First-principles data

| compound | space group | system | measured | method | result |
|---|---|---|---|---|---|
| Heusler TiCo₂Al | - | +1% uniaxial strain parallel to [001] | unstrained TiCo2Al (Fm-3m): saturation moment per atom = 0.1875 μB (5 K, SQUID magnetometry) | WC | magnetic moment 0.25 μB per atom |
| W2Fe3As | P63/mmc | spins parallel | - | PBEsol | volume 12.3 Å³ per atom |
| barium calcium telluride (BaCaTe₂) | P4/mmm, no. 123 | lattice fixed to that of BaSrTe₂ | - | SCAN | calculated band gap 2.07 eV |
| 4Hb-TaS₂ | P6₃/mmc, no. 194 | (0001) in-plane biaxial strain of +1.5% | unstrained TaS2 (Fmm2): volume = 35.06 Å³/atom (diffraction) | rev-vdW-DF2 | volume 19.4 Å³ per atom |
| Mn-Pd-Co-Pt compound MnPd₃Co₃Pt | P4mm, no. 99 | - | - | TM | magnetic moment 1.29 μB per atom |
| yttrium gallium arsenide (YGa₆As₇) | R3m, no. 160 | - | - | r2SCAN | volume 24.1 Å³ per atom |
| Hf-Fe-Rh-Al compound HfFeRhAl | F4̄3m, no. 216 | - | - | MACE-MPA-0 (machine-learned potential) | longitudinal speed of sound in a polycrystal 5.399 km/s; transverse speed of sound in a polycrystal 2.991 km/s; elastic Debye temperature 406.3 K |
| Y2GaAl4Si | Amm2 | -0.75% biaxial strain in the (001) plane | - | r2SCAN | longest distance from Al to its first shell of neighbours 3.338 Å; strain normal to the (001) plane 0.989 % |